First-principles data

[r²SCAN+U] Cs₂USeBr₅ (I4mm): E above hull = 70 meV per atom, calculated density = 4.73 g/cm³
[DFT (r2SCAN)] Mg₉ZnIn₂ (P4/mmm): elastic stiffness C11 = 71.5 GPa, elastic stiffness C12 = 32.4 GPa, elastic stiffness C13 = 33.1 GPa, elastic stiffness C33 = 68.7 GPa, elastic stiffness C44 = 26.2 GPa, elastic stiffness C66 = 26.7 GPa
[DFT (r2SCAN)] Pd₄Cu₅Au (P4/mmm): computed electronic band gap E_g with SOC included = 0.00 eV
[DFT (r2SCAN)] Cr2RhPt (Pmm2): net magnetization = 0.00 μB per atom
[DFT (r2SCAN)] TiO₂ (titanium dioxide) (Pnma): electric field gradient V_zz at Ti = 2.09 ×10²¹ V/m², Ti-site field-gradient asymmetry parameter = 0.10, magnitude of C_Q(Ti) = 12.5 MHz, highest zero-field quadrupole resonance frequency of the Ti nuclei = 2.67 MHz; vs expt.: TiO2 (I41/amd): quadrupole coupling = 4.79 MHz (for Ti, for ⁴⁹Ti, at room temperature, by nuclear magnetic resonance, on a powder); TiO2 (P42/mnm): field gradient asymmetry = 0.19 (for Ti, at room temperature, by nuclear magnetic resonance, on a powder)
[DFT (r2SCAN)] HfMn₆Ge₆ (P6/mmm): modulus of rigidity (G) = 103 GPa, Young's modulus (Y) = 250 GPa, Poisson's ratio ν = 0.22, calculated density = 8.59 g/cm³, bulk modulus (K) = 147 GPa, universal anisotropy index A^U = 0.21
[r²SCAN+rVV10] Rb₃U₃ZrS₈ (R3̄m): mean atoms-in-molecules (AIM) charge on Rb = 0.81 e, mean atoms-in-molecules (AIM) charge on U = 1.95 e, mean atoms-in-molecules (AIM) charge on Zr = 2.09 e, mean atoms-in-molecules (AIM) charge on S = -1.29 e
[DFT (r2SCAN)] Ce₄PuS₁₀ (I4/m): electron occupation of the 5d subshell per cerium atom = 2.0, electron occupation of the 4f subshell per cerium atom = 1.1, Ce 4f-band center vs. VBM (occupied states) = -0.90 eV, electron occupation of the 6d subshell per plutonium atom = 2.3, electron occupation of the 5f subshell per plutonium atom = 5.1, Pu 5f-band center vs. VBM (occupied states) = -1.24 eV